Formula, Symmetry, System, measured, Theory, Result
hexagonal zinc sulfide, -, -0.5% [0001] uniaxial strain, "unstrained ZnS (phase not stated): refractive index 2.36 (Ag-activated scintillator); unstrained ZnS (sphalerite, F-43m): electronic permittivity 5.2; unstrained ZnS (wurtzite, P63mc): size of the birefringence 0.004 (single crystal, at 1400 nm)", PBE, lowest zone-center optical phonon frequency (negative if imaginary) 66.35 cm-1; direction-averaged optical dielectric constant 5.843; static refractive index n(0) averaged over directions 2.417; signed birefringence (nε − nω) 0.019
Co3NiSi8, "Pmmm, no. 47", +3% [100] uniaxial strain, -, PET-OMat-S (machine-learned potential), mean atomic volume 13.0 Å^3/atom
tungsten diphosphide, "C2/m, no. 12", -, -, r2SCAN, shortest W nearest-neighbor distance 2.466 Å
TaW7, "P2/m, no. 10", -0.75% [001] uniaxial strain, -, GFN1-xTB (tight binding), mean atomic volume 16.7 Å^3/atom
Zn2HfSnO6, "R3, no. 146", -, -, PBE, bulk modulus B0 123 GPa
FeAs, P63/mmc, -, -, PBE, total magnetic moment per atom 0.44 Bohr magnetons per atom
ordered Cd0.5Zn0.5Te, "I-42d, no. 122", -, -, r2SCAN, total energy with respect to the P3m1 structure -22.23 meV atom⁻¹
SnGe3O8, Cmmm, +1.2% uniaxial strain along [010], -, PBE+D3, electron effective mass m* 0.21 m0
W2Mo, "Cmme, no. 67", +2.4% (001) biaxial strain, -, r2SCAN, largest W–ligand distance in the first coordination shell 2.814 Å; strain along the (001) plane normal -1.878 %
titanium dioxide, "P42/nmc, no. 137", under 6 GPa, TiO2 (phase not stated) at ambient pressure: band gap 3.2 eV (bulk), PBE, calculated E_gap 2.48 eV
NbNiGe2Si2, "C2, no. 5", -, -, PBEsol, average distance from the Nb site to its 14 nearest neighbors 2.849 Å
CuVSSe, "Pmm2, no. 25", -, -, AM05, total magnetic moment per atom 0.50 Bohr magnetons per atom
MgCuO2, "Amm2, no. 38", -, -, PBEsol, enthalpy of formation -1.61 eV per atom
In5GaP5Sb, "P3m1, no. 156", -, -, PBEsol, bulk modulus B0 62 GPa
Cu4GeSiO8, "I-4, no. 82", -, -, MACE-MPA-0 (machine-learned potential), C44 34.64 GPa; Poisson's ratio (Voigt–Reuss–Hill average) 0.407; polycrystalline longitudinal sound velocity 5.400 km s⁻¹; isotropic aggregate VS 2.133 km s⁻¹; θD from elastic constants 314.7 K
Cu2InScO4, P-3m1, on the lattice of Cu2InAlO4, -, r2SCAN+D3(BJ), C33 548.5 GPa; C44 2.50 GPa; Poisson's ratio (Voigt–Reuss–Hill average) 0.433
BaAl2ZrO6, "P4/mmm, no. 123", -, -, PBEsol, reciprocal of the direction-averaged inverse hole effective mass 0.808 m0
WMoS2Se2, "P3m1, no. 156", -1% (0001) biaxial strain, "WMoS2Se2 (alloy, P63/mmc): optical gap 1.74 eV (nanostructure, UV-Vis absorbance)", HSE06@PBE, calculated minimum direct band gap 1.803 eV
Y2Cl3, C2/m, +2.4% biaxial strain in the (001) plane, -, PET-OMat-S+D3(BJ) (machine-learned potential), mean atomic volume 26.3 Å^3/atom
β-magnesium arsenide, "P-3m1, no. 164", -, "Mg3As2 (cubic, Ia-3): band gap 2.6 eV", PBE+D3(BJ), calculated minimum direct band gap 0.884 eV
lead metasilicate, "Pm-3m, no. 221", "+1.6% (111) biaxial strain, out-of-plane dimension fixed", -, PBE, mean nearest-neighbour distance 2.048 Å; shortest bond length from Pb to its first coordination sphere 2.664 Å; largest Pb–ligand distance in the first coordination shell 2.692 Å
HfCu, "Cm, no. 8", -, -, PBE, D(E) averaged from about 0.2 eV below to about 0.2 eV above EF 0.839 states/eV per atom
NaBaNbBiO6, "F-43m, no. 216", under 8 GPa, -, PBEsol, D(E) averaged from about 0.2 eV below to about 0.2 eV above EF 0.170 states/eV per atom
Co3PtSi4, "R3, no. 146", [0001]–[1-100] shear strain: +1.2%, -, RPBE, D(E) averaged from about 0.2 eV below to about 0.2 eV above EF 0.431 states/eV per atom